DFT results

* triclinic Ag3SbF12 (space group P-1), neutral vacancy on the fluorine sublattice (V_F) (site 4 of 6), 32-atom cell: HSE06 theoretical widest gap near the Fermi level 0.698 eV, theoretical gap between filled and empty levels 0.499 eV, largest spin moment on one atom 0.597 μB
* L12 Pt3Al, palladium on the aluminum site (Pd_Al), 25% Pd: r²SCAN density of states within about 0.4 eV of the Fermi level 0.788 states/eV per atom
* Ba2AuSb (space group P4/mmm), La substituting for Ba, 1 in 16: PBEsol density of states within about 0.4 eV of the Fermi level 0.395 states/eV per atom
* rhombohedral MgFeBi2O6 (space group R3): LDA+U density of states within about 0.4 eV of the Fermi level 0.294 states/eV per atom, spin polarisation near the Fermi level 81.55 %, largest spin moment on one atom 3.697 μB
* AuAgIn4 (space group P4/mmm), (101) surface, 11.3 Å film: PBEsol work function 4.1 eV
* rhombohedral Ba2AuO2F (space group R-3m): HSE06 elastic constant C44 11.92 GPa, Poisson's ratio (Hill average) 0.382, longitudinal speed of sound in a polycrystal 3.128 km/s, transverse speed of sound in a polycrystal 1.366 km/s, elastic Debye temperature 162.1 K
* Hf4Zr4Ir4Co3Ni (space group P-43m): r²SCAN (remark: not the ground state) net moment 0.4 μB per atom
* (101)-oriented tetragonal Sc3Cu2Al surface (space group P4/mmm), 12.3 Å film: PBEsol theoretical band gap 0.0 eV
* Bi2Al4O9 (space group Pbam), S substituting for O (site 2 of 4), 1 in 18: B3LYP theoretical widest gap near the Fermi level 4.045 eV, theoretical gap between filled and empty levels 4.045 eV
* (001)-oriented monoclinic SrCuInSe3 surface (space group P21/m), 17.0 Å film: HSE06 electron affinity 4.5 eV
* monoclinic lanthanum orthovanadate: HSEsol theoretical widest gap near the Fermi level 5.216 eV, theoretical gap between filled and empty levels 5.216 eV [observed: band gap 3.5 eV (monoclinic monazite, powder)]
* orthorhombic ordered In0.5Al0.5P0.5Sb0.5 (space group Pmm2), neutral vacancy on the indium sublattice (V_In) (site 1 of 3), 24-atom cell: HSE06 (remark: doubtful) net spin moment of the cell 0.000 μB, largest spin moment on one atom 0.000 μB
* orthorhombic Mo12PtSi3 (space group Pmmm), neutral vacancy on the molybdenum sublattice (V_Mo) (site 5 of 5), 32-atom cell: r²SCAN mean outward shift of the defect site's first shell of neighbours -0.027 Å, largest shift of a host atom 0.164 Å
* cubic RhSbSe (space group P213), tin on the antimony site (Sn_Sb), 1 in 16: r²SCAN lattice constant a 6.224 Å, mean distance from the doped site to its 4 nearest neighbours 2.648 Å, change in volume per atom 0.033 %
* Ca5Ir3O12 (space group P-62m), Li substituting for Ca (6-fold site), 1 in 10: HSE06 substitution energy 4.1 eV
* trigonal TiNiGe (space group P31m), neutral vacancy on the germanium sublattice (V_Ge) (next to 6 Ni and 3 Ti), 27-atom cell: M11-L density of states within about 0.4 eV of the Fermi level 0.762 states/eV per atom